Co2PdNi [R-3m], biaxially strained by -3% in the (0001) plane by EAM (force field) → energy relative to the unstrained cell 24.18 meV/atom, mean in-plane stress, positive in tension -11.47 GPa
KMnP2S7 [C2] by PBE → net magnetic moment 0.36 μB per atom
Ca3In [Fm-3m], biaxially strained by +1% in the (001) plane by SCAN → density of states within about 0.2 eV of the Fermi level 0.687 states/eV per atom, mean Fermi velocity 4.298 10⁵ m/s
ilmenite CdTiO3 [R-3] by HSE06 → calculated band gap 4.51 eV [experimental value: CdTiO3 (R-3): band gap 4.03 eV (film, 174.85 nm, UV-Vis transmission)]
HgPNI2 [Amm2], pressure: 3 GPa by LDA (remark: doubtful: the k-points may have missed a band edge, or a crossing of bands) → mean electron effective mass 0.64 electron masses
gallium monotelluride, nanosheet by PBEsol → lowest optical phonon at the zone centre (negative if imaginary) 43.27 cm⁻¹
SnReS2Se2 [P3m1] by rev-vdW-DF2 → formation energy -0.14 eV per atom
Ca2PbF6 [P-3m1], +0.5% biaxial strain in the (11-20) plane by PBE → strain normal to the (11-20) plane -0.522 %
W2Mo2Se5Te3 [P3m1], -1% uniaxial strain along [11-20] by rev-vdW-DF2 (remark: doubtful: the gap is so narrow that the bands may be inverted) → mean electron effective mass 0.66 electron masses
wurtzite gallium monophosphide, +0.8% axial strain in the [11-20] direction by LDA → calculated band gap 1.17 eV [experimental value: GaP (P63mc): band gap 2.19 eV (nanostructure, film, 10 K, photoluminescence excitation)]
L10 PdPt [P4/mmm] by CHGNet 0.3.0 (machine-learned potential) (remark: without LO-TO splitting) → highest zone-center phonon frequency 143 cm⁻¹
1T-SnSe2 [P-3m1] by SevenNet-0+D3(BJ) (machine-learned potential) (remark: without LO-TO splitting) → highest zone-center phonon frequency 196 cm⁻¹
ordered Ga0.75Al0.25As [Pm], biaxially strained by +2% in the (001) plane by PBEsol → volume 23.7 Å³ per atom
In2GaAlO6 [P-6m2] by MACE-MPA-0 (machine-learned potential) → shear modulus (Hill average) 77.39 GPa, Young's modulus (Hill average) 201.2 GPa, elastic constant C11 255.0 GPa, elastic constant C12 135.4 GPa, elastic constant C13 114.9 GPa, elastic constant C33 269.1 GPa
lanthanum orthoniobate [P-4m2], lattice fixed to that of YNbO4 by HSEsol → calculated band gap 2.39 eV [experimental value: unstrained LaNbO4 (monoclinic fergusonite, C2/c): band gap 4.35 eV (powder, UV-vis diffuse reflectance)]
ordered Cd0.5Zn0.5F2 [Cmmm], pressure: 9 GPa by PBEsol → lowest optical phonon at the zone centre (negative if imaginary) -88.67 cm⁻¹
Pt5Pd3Si8 [Pm], -1% axial strain in the [001] direction by PET-OMAD-S (machine-learned potential) → energy relative to the unstrained cell 0.798 meV/atom, uniaxial stress, positive in tension -1.709 GPa
ordered Cd0.5Hg0.5S [P-4m2], biaxially strained by -2.25% in the (001) plane by PBEsol (remark: without LO-TO splitting) → highest zone-center phonon frequency 288 cm⁻¹
NiAs-type SnCu [P63/mmc], -0.5% axial strain in the [0001] direction by PET-MAD-S 1.6 (machine-learned potential) (remark: without LO-TO splitting) → highest zone-center phonon frequency 231 cm⁻¹
CaFCl [P4/nmm], on the lattice of SrFCl by r²SCAN+D3(BJ) → calculated smallest direct gap 6.283 eV
tantalum(IV) selenide, nanosheet, ΔL/L_0 = +2% along the in-plane direction orthogonal to a shortest lattice vector, other dimensions clamped by WC → density of states within about 0.2 eV of the Fermi level 0.799 states/eV per atom, energy relative to the unstrained cell 4.086 meV/atom, uniaxial stress, positive in tension 1.966 N/m
W3AlC2 [P63/mmc], +2.25% shear strain between [11-20] and [0001] by PBEsol → mean distance to the nearest neighbour 2.218 Å, shortest distance from C to its first shell of neighbours 2.094 Å, longest distance from C to its first shell of neighbours 2.183 Å
Ag5PdSn2 [Pmm2] by MACE-MPA-0 (machine-learned potential) → bulk modulus 72 GPa
RbOs2O6 β-pyrochlore, biaxially strained by -2.25% in the (001) plane by PBEsol → density 7.343 g/cm³, mean distance to the nearest neighbour 2.028 Å, shortest distance from O to its first shell of neighbours 1.890 Å, longest distance from O to its first shell of neighbours 1.908 Å, strain normal to the (001) plane 1.842 %